Ta2W2S7Se in P3m1 | optB86b-vdW | density of states within about 0.4 eV of the Fermi energy 0.440 states/eV per atom
Mg2 Pb1 S4 Sn1 in P2/m, No. 10 | r2SCAN (remark: without LO-TO splitting) | highest Γ-point phonon frequency 273 cm^-1
Ba2 Ca1 Cl6 in P-62m, No. 189 | r²SCAN+D3(BJ) | wavenumber of the lowest-lying optical phonon at the Brillouin zone centre (negative if imaginary) 68.28 cm^-1 | mean high-frequency relative permittivity 3.212 | directionally averaged long-wavelength refractive index 1.792 | refractive index difference ne − no -0.028
HfTiZnIn in P4mm | PBEsol | compression modulus 113 GPa
Br5 F1 Pt1 Tl2 in I4mm, No. 107 | LDA | V/N 25.9 Å³/atom
As1 Ga4 P2 Sb1 in I-4, No. 82 | r2SCAN | elastic constant C13 50.33 GPa | elastic constant C33 117.3 GPa | elastic constant C44 61.37 GPa | VRH Poisson's ratio 0.227 | empirically estimated Vickers hardness 7.309 GPa | polycrystalline longitudinal elastic wave velocity vl 5.291 km s⁻¹
Cu1 Ga1 Ir1 Pd1 in F-43m, No. 216, at p = 2.5 GPa | PET-OMat-S (machine-learned potential) | V/N 13.7 Å³/atom
F1 N1 Sr2 in Fd-3m, No. 227 | r2SCAN (remark: doubtful) | direction-averaged hole mass mh (harmonic mean) 5.522 m_0
Fe1 Ge1 La1 in I41md, No. 109 | r2SCAN (remark: not the ground state; without LO-TO splitting) | highest Γ-point phonon frequency 246 cm^-1
AlNb2Ru3 in P4/mmm | PET-OMat-S (machine-learned potential) | elastic constant C44 85.52 GPa | VRH Poisson's ratio 0.338 | polycrystalline longitudinal elastic wave velocity vl 5.899 km s⁻¹ | shear sound speed (polycrystalline) 2.916 km s⁻¹ | elastic-constant Debye temperature TD 392.9 K
BeZn3S4 in I-42m | PBEsol | V/N 17.8 Å³/atom
As2 Bi1 In4 N1 in I-4, No. 82 | HSE06 | formation energy per atom -0.03 eV atom⁻¹
In1 Mn1 Sn1 in P4/nmm, No. 129 | r2SCAN (remark: without LO-TO splitting) | highest Γ-point phonon frequency 187 cm^-1
As1 K1 Li2 S4 in I-42m, No. 121 | PBEsol | elastic constant C33 33.56 GPa | elastic constant C44 16.09 GPa | VRH Poisson's ratio 0.270 | polycrystalline longitudinal elastic wave velocity vl 4.556 km s⁻¹ | shear sound speed (polycrystalline) 2.559 km s⁻¹ | elastic-constant Debye temperature TD 303.5 K
Al2 In1 N3 in Cmc21, No. 36 | PET-OMAD-S (machine-learned potential) | isotropic average of the lattice thermal conductivity tensor at 300 K 52.85 W m-1 K-1 | average κL at 300 K (isotopically pure) 53.05 W m-1 K-1
S1 Se5 Sn3 in P3m1, No. 156, using the Pt3SSe5 cell parameters | rVV10 | density of states within about 0.2 eV of the Fermi energy 0.258 states/eV per atom
Ca1 Cd2 Cs2 Te4 in C2/m, No. 12 | r2SCAN | direction-averaged hole mass mh (harmonic mean) 0.604 m_0
Al2 Ga1 In3 N6 in P3m1, No. 156, -1.2% equibiaxial strain in (0001) | AM05 | V/N 12.9 Å³/atom
Be1 S1 Se1 Te1 Zn2 in Cm, No. 8 | HSE06 | density ρ 4.814 g/cm^3 | avg. NN distance rNN 2.325 Å | cell parameter a 20.53 Å | b 3.952 Å | c lattice constant 6.818 Å | lattice parameter β (conventional cell) 109.3 deg
CaMn2NAs in Cmcm | PBEsol (remark: not the ground state) | VRH Poisson's ratio 0.285 | polycrystalline longitudinal elastic wave velocity vl 6.489 km s⁻¹ | shear sound speed (polycrystalline) 3.559 km s⁻¹ | elastic-constant Debye temperature TD 498.2 K
Ag1 Te1 Tl1 in Pnma, No. 62 | PBEsol (remark: without LO-TO splitting) | highest Γ-point phonon frequency 142 cm^-1
Cl2 Cs2 K1 O4 Rb1 in Cm, No. 8 | r2SCAN | V/N 28.2 Å³/atom
As1 B1 Ga1 N1 in P-6m2, No. 187, +1% equibiaxial strain in (0001) | rMGGAC | calculated min. direct gap 0.720 eV
Pt4Pd5Au3 in Cm | PBEsol (remark: doubtful) | mixing energy relative to PtPd2 and PtAu2 in the P-3m1 structure -20.80 meV atom⁻¹
Ca1 F6 Ge1 in R-3, No. 148 | PBEsol | density ρ 3.095 g/cm^3 | avg. NN distance rNN 1.865 Å | cell parameter a 5.477 Å | c lattice constant 14.04 Å | average Ca-site bond length (6 nearest neighbors) 2.247 Å [observed: a = 5.41, c = 13.983 Å (powder X-ray diffraction)]
Si9 Sn1 in Imm2, No. 44 | HSE06 | direction-averaged hole mass mh (harmonic mean) 0.269 m_0
Pd1 Y1 in Cmcm, No. 63 | r2SCAN | distance from palladium to the furthest atom in its first coordination sphere 2.999 Å
AlInF4 in C2/c | PBEsol (remark: doubtful) | direction-averaged hole mass mh (harmonic mean) 1.530 m_0
Cu6 Ta1 V1 Zn4 in I4/mmm, No. 139, shear strain of +1.2% between the [110] and [001] directions | HSE06 | calculated bandgap energy 0.00 eV
Al2 S1 Te2 in Imm2, No. 44 | PET-OMAD-S (machine-learned potential) | V/N 28.2 Å³/atom
Al1 Ga1 In2 P4 in I-4, No. 82 | r2SCAN | cell parameter a 5.691 Å | c lattice constant 11.30 Å | density ρ 4.085 g/cm^3 | avg. NN distance rNN 2.417 Å
wurtzite-stannite Cu2CdSiSe4, shear strain of +4.5% between the [100] and [001] directions | HSE06 | calculated bandgap energy 1.56 eV